Calculated properties

We ran rev-vdW-DF2 on YNiC₂ (Amm2, #38) and found that its longitudinal speed of sound is 7.08 km/s, its transverse speed of sound is 4.12 km/s and its Debye temperature is 589 K. In the lab, YNiC2 (Cm) shows a Debye temperature of 582 K (calorimetric, relaxation calorimetry).
We ran PBE+D3 on α-Al2O3 (R-3c) and found that its longitudinal speed of sound is 10.6 km/s, its transverse speed of sound is 6.23 km/s and its Debye temperature is 1001 K. As measured, it has a longitudinal speed of sound of 11 km/s (corundum, mean value for mineral), a transverse speed of sound of 6.24 km/s (sapphire, single crystal, average over crystal directions) and a Debye temperature of 900 K (sapphire).
When LiSn₂As₂ (R-3m, #166) is calculated with AM05, the longitudinal speed of sound is 3.37 km/s, the transverse speed of sound is 1.88 km/s and the Debye temperature is 214 K.
When α-Bi₂Se₃ is calculated with DFT (r2SCAN), the longitudinal speed of sound is 2.42 km/s, the transverse speed of sound is 1.42 km/s and the Debye temperature is 138 K. When Bi2Se3 (R-3m) is measured, the Debye temperature is 182 K (0 K).
We ran r²SCAN+rVV10 on rhombohedral B4C (R-3m) and found that its longitudinal speed of sound is 14.0 km/s, its transverse speed of sound is 8.67 km/s and its Debye temperature is 1457 K. As measured, it has a longitudinal speed of sound of 13800 m/s (rhombohedral, 300 K, near B4C), a transverse speed of sound of 8.87 km/s (ceramic, ultrasonic) and a Debye temperature of 1370 K (calorimetric).
When CsCl-type CsI is calculated with vdW-DF3-opt2, the longitudinal speed of sound is 2.37 km/s, the transverse speed of sound is 1.39 km/s and the Debye temperature is 128 K. In the lab, it shows a longitudinal speed of sound of 2.225 km/s (CsCl type, 286 K, Hill average of single-crystal elastic constants, ultrasonic pulse), a transverse speed of sound of 1.276 km/s (CsCl type, 286 K, Hill average of single-crystal elastic constants, ultrasonic pulse) and a Debye temperature of 127 K.
We ran RPBE on Nb2AlC MAX phase (P63/mmc) and found that its longitudinal speed of sound is 7.11 km/s, its transverse speed of sound is 4.23 km/s and its Debye temperature is 566 K. In experiments on Nb2AlC (P63/mmc), the longitudinal speed of sound is 7165 m/s (211 MAX phase), the transverse speed of sound is 4.306 km/s (polycrystal, ultrasonic speeds of sound) and the Debye temperature is 540 K (211 MAX phase, calorimetric).
When scheelite-type SrMoO4 (I41/a) is calculated with PBE+U, the longitudinal speed of sound is 4.80 km/s, the transverse speed of sound is 2.61 km/s and the Debye temperature is 349 K. Experiment gives it a longitudinal speed of sound of 5.106 km/s (298 K, Hill average from single-crystal elastic constants, ultrasonic pulse), a transverse speed of sound of 2.83 km/s (298 K, Hill average from single-crystal elastic constants, ultrasonic pulse) and a Debye temperature of 252 K (scheelite, from elastic constants).
We ran DFT (r2SCAN) on rock salt YS (Fm-3m, #225) and found that its longitudinal speed of sound is 5.88 km/s, its transverse speed of sound is 3.18 km/s and its Debye temperature is 363 K. When it is measured, the longitudinal speed of sound is 5794 m/s (NaCl type, polycrystal), the transverse speed of sound is 3.181 km/s (single crystal, isotropic average of ultrasonic single-crystal elastic constants) and the Debye temperature is 358 K (single crystal, calorimetric, low-temperature specific heat).
When Eu₂O₂(SO₄) (C2/c, #15) is calculated with DFT (r2SCAN), the longitudinal speed of sound is 5.33 km/s, the transverse speed of sound is 2.72 km/s and the Debye temperature is 390 K. In experiments on it, the Debye temperature is 360 K (powder, calorimetric, common value for Y, La and Eu compounds, +/-50 K, heat-pulse calorimetry).
When Ce₃Pd₃Bi₄ (I-43d, #220) is calculated with BLYP, the longitudinal speed of sound is 2.97 km/s, the transverse speed of sound is 1.48 km/s and the Debye temperature is 164 K.
We ran DFT (LDA) on YB₆ (Pm-3m, #221) and found that its longitudinal speed of sound is 8.77 km/s, its transverse speed of sound is 4.64 km/s and its Debye temperature is 656 K. In experiments on it, the Debye temperature is 922 K.
We ran DFT-PBE on NdGaO₃ (Pnma, #62) and found that its longitudinal speed of sound is 6.03 km/s, its transverse speed of sound is 3.24 km/s and its Debye temperature is 468 K. In experiments on NdGaO3 (Pnma), the Debye temperature is 514.2 K (77 K, from elastic constants, ultrasonic elastic constants).
We ran BEEF-vdW on Heusler LiPd2Ge (Fm-3m) and found that its longitudinal speed of sound is 4.25 km/s, its transverse speed of sound is 1.92 km/s and its Debye temperature is 255 K. Experiment gives LiPd2Ge (Fm-3m) a Debye temperature of 244 K (from the heat capacity's T³ term, on a polycrystal).
When chalcopyrite CdSnAs₂ is calculated with RPBE, the longitudinal speed of sound is 3.71 km/s, the transverse speed of sound is 2.06 km/s and the Debye temperature is 217 K. When it is measured, the transverse speed of sound is 2.06 km/s and the Debye temperature is 228 K (chalcopyrite, ceramic, calorimetric, heat capacity).
We ran AM05 on cubic perovskite BaIrO₃ and found that its longitudinal speed of sound is 5.28 km/s, its transverse speed of sound is 2.68 km/s and its Debye temperature is 381 K. Experimentally, BaIrO3 (3C) has a Debye temperature of 335 K (calorimetric, low-temperature specific heat).
When HfRh₃ (Pm-3m, #221) is calculated with DFT (LDA), the longitudinal speed of sound is 5.64 km/s, the transverse speed of sound is 3.11 km/s and the Debye temperature is 420 K. When HfRh3 (Pm-3m) is measured, the Debye temperature is 400 K (Cu3Au type, calorimetric, annealed 3 h at 1700 °C, low-temperature specific heat).
We ran revTPSS on AlB2-type CrB₂ and found that its longitudinal speed of sound is 10.1 km/s, its transverse speed of sound is 6.24 km/s and its Debye temperature is 1040 K. Experiment gives CrB2 (P6/mmm) a Debye temperature of 726 K.
We ran DFT (r2SCAN) on AlB2-type MnB₂ and found that its longitudinal speed of sound is 8.80 km/s and its Debye temperature is 900 K. Experimentally, it has a Debye temperature of 630 K (calorimetric, low temperature, acoustic modes only convention, low-temperature heat capacity).
We ran DFT (LDA) on LaAu2Ge2 (I4/mmm) and found that its longitudinal speed of sound is 3.84 km/s, its transverse speed of sound is 1.90 km/s and its Debye temperature is 233 K.
We ran SCAN on YAG (Y₃Al₅O₁₂) (Ia-3d, #230) and found that its longitudinal speed of sound is 8.64 km/s, its transverse speed of sound is 5.00 km/s and its Debye temperature is 748 K. Experimentally, it has a longitudinal speed of sound of 8.6 km/s (garnet, single crystal), a transverse speed of sound of 4.94 km/s (garnet, 298 K, zero-pressure intercept of fit to high-pressure data, sideband fluorescence) and a Debye temperature of 747 K (garnet, from elastic constants).
We ran BLYP on bcc Fe (Im-3m) and found that its longitudinal speed of sound is 5.71 km/s, its transverse speed of sound is 2.87 km/s and its Debye temperature is 419 K. In experiments on it, the longitudinal speed of sound is 5.85 km/s (plate (bulk) velocity), the transverse speed of sound is 3.23 km/s (polycrystal, 293 K) and the Debye temperature is 477 K (0 K, from elastic constants).
When Cr (Im-3m) is calculated with revPBE+D3, the longitudinal speed of sound is 7.34 km/s, the transverse speed of sound is 4.34 km/s and the Debye temperature is 634 K. In experiments on it, the longitudinal speed of sound is 6.612 km/s (298 K, quasi-isotropic), the transverse speed of sound is 4.03 km/s (polycrystal, 293 K) and the Debye temperature is 630 K (low-temperature value).
When tetragonal TlSe is calculated with rev-vdW-DF2, the longitudinal speed of sound is 2.31 km/s, the transverse speed of sound is 1.27 km/s and the Debye temperature is 136 K. In experiments on it, the Debye temperature is 180 K (tetragonal).
We ran DFT-PBEsol on rock-salt KCl (Fm-3m) and found that its longitudinal speed of sound is 3.96 km/s, its transverse speed of sound is 2.22 km/s and its Debye temperature is 229 K. Measurements on KCl (Fm-3m) find a longitudinal speed of sound of 3.915 km/s (NaCl structure, polycrystal, derived from elastic constants and density, VRH average), a transverse speed of sound of 2.175 km/s (295 K, Voigt-Reuss-Hill average of measured elastic constants) and a Debye temperature of 230 K (low-temperature value).
When La2O2(SO4) (C2/c) is calculated with optB86b-vdW, the longitudinal speed of sound is 5.52 km/s, the transverse speed of sound is 2.77 km/s and the Debye temperature is 385 K. When it is measured, the Debye temperature is 360 K (powder, calorimetric, common value for Y, La and Eu compounds, +/-50 K, heat-pulse calorimetry).
When LaV₂Al₂₀ (Fd-3m, #227) is calculated with revPBE, the longitudinal speed of sound is 7.06 km/s, the transverse speed of sound is 4.20 km/s and the Debye temperature is 536 K. In the lab, it shows a Debye temperature of 525 K (CeCr2Al20-type cubic, ceramic, calorimetric, heat capacity).
When SmPd₂Al₃ (P6/mmm, #191) is calculated with revTPSS, the longitudinal speed of sound is 5.52 km/s, the transverse speed of sound is 3.12 km/s and the Debye temperature is 397 K.
We ran DFT (LDA) on hexagonal GaS and found that its longitudinal speed of sound is 4.03 km/s, its transverse speed of sound is 2.35 km/s and its Debye temperature is 256 K. In the lab, it shows a Debye temperature of 215 K (hexagonal).
When Tl2Ba2CaCu2O8 (I4/mmm) is calculated with rVV10, the longitudinal speed of sound is 4.64 km/s, the transverse speed of sound is 2.54 km/s and the Debye temperature is 339 K. Measurements on Tl2Ba2CaCu2O8 (I4/mmm) find a Debye temperature of 260 K (calorimetric).
When GaAs is calculated with vdW-DF3-opt2, the longitudinal speed of sound is 4.80 km/s, the transverse speed of sound is 2.83 km/s and the Debye temperature is 324 K. As measured, GaAs (F-43m) has a longitudinal speed of sound of 5150 m/s, a transverse speed of sound of 3.35 km/s (300 K) and a Debye temperature of 344 K (0 K).
We ran DFT (LDA) on LaNi12B6 (Cmc21) and found that its longitudinal speed of sound is 6.72 km/s, its transverse speed of sound is 3.61 km/s and its Debye temperature is 561 K.